Simulation summary

N3OSTi4 (Cm), (001) plane strained biaxially by -0.8% / GGA-PBEsol / volume: 11.3 Å³ per atom
RbCuAg2Se2 (C2/m) / r²SCAN / volume: 30.0 Å³ per atom
AlCu3Ni (I4mm), under 5 GPa pressure / r²SCAN / volume: 11.4 Å³ per atom
AlFe2Re (F-43m) / SCAN (remark: doubtful) / volume: 12.5 Å³ per atom
AgAlO8S2 (C2/m) / MACE-MPA-0 (machine-learned potential) / volume: 13.4 Å³ per atom
CoMoPt2 (P4/mmm) / MACE-MPA-0 (machine-learned potential) / volume: 14.4 Å³ per atom
D03 Fe3Si, uniaxial strain ε = -3% along [111] / SevenNet-0 (machine-learned potential) / volume: 10.9 Å³ per atom [experimental value: unstrained Fe3Si (Fm-3m): volume 11.24 Å³/atom (diffraction)]
Au (Im-3m) / WC / volume: 17.4 Å³ per atom [experimental value: Au (Fm-3m): volume 16.88 Å³/atom (293 K, diffraction)]
BiCuO2 (R-3m) / r²SCAN / volume: 17.2 Å³ per atom
infinite-layer CuO2Sr (P4/mmm), uniaxial strain ε = +0.75% along [001] / GGA-PBEsol / volume: 13.1 Å³ per atom
CaPdCuGa2 (I-4m2), at 7.5 GPa / PET-OMAD-S (machine-learned potential) / volume: 16.4 Å³ per atom
AsS (C2/c), under 1.5 GPa pressure / CHGNet 0.3.0+D3(BJ) (machine-learned potential) (remark: doubtful: it relaxed to a cell whose proportions differ from the given one's by over 8%) / volume: 20.4 Å³ per atom [experimental value: AsS (C2/c) at ambient pressure: volume 25.08 Å³/atom (diffraction)]
Co3Mn (P63/mmc), (0001) plane strained biaxially by +1% / GGA-PBEsol / volume: 10.1 Å³ per atom
FeNi6W (P4/mmm), under 5 GPa pressure / PET-OMat-S (machine-learned potential) / volume: 11.3 Å³ per atom
Pd3Se4 (C2/m) / r²SCAN / volume: 19.7 Å³ per atom
Ag3FrRb2Sb2 (R-3m) / HSE / volume: 36.2 Å³ per atom
BCr2 (I4/mcm), under 1.5 GPa pressure / GGA-PBEsol / volume: 9.1 Å³ per atom [experimental value: BCr2 (I4/mcm) at ambient pressure: volume 9.67 Å³/atom (diffraction)]
Hf3PtTe8 (P-3m1) / r2SCAN+D3(BJ) / volume: 29.3 Å³ per atom
ZrHg2Sb (I-4m2) / SCAN+rVV10 / volume: 21.8 Å³ per atom
ordered HgGeP0.5As1.5 (C2), (001) plane strained biaxially by +1% / r²SCAN / volume: 25.0 Å³ per atom
Ge2InO7Sc (C2/m), ordered C2 structure with 67% unlike-atom pairs / GGA-PBEsol / volume: 12.6 Å³ per atom
PPtY (P-6m2) / PET-OMat-S (machine-learned potential) / volume: 19.2 Å³ per atom
PdTa3 (Cmmm), under 8 GPa pressure / HSE12s / volume: 16.5 Å³ per atom
C6H9NO4S (P21/c) / HSE06+D3 / volume: 9.5 Å³ per atom [experimental value: volume 9.61 Å³/atom (163 K, diffraction)]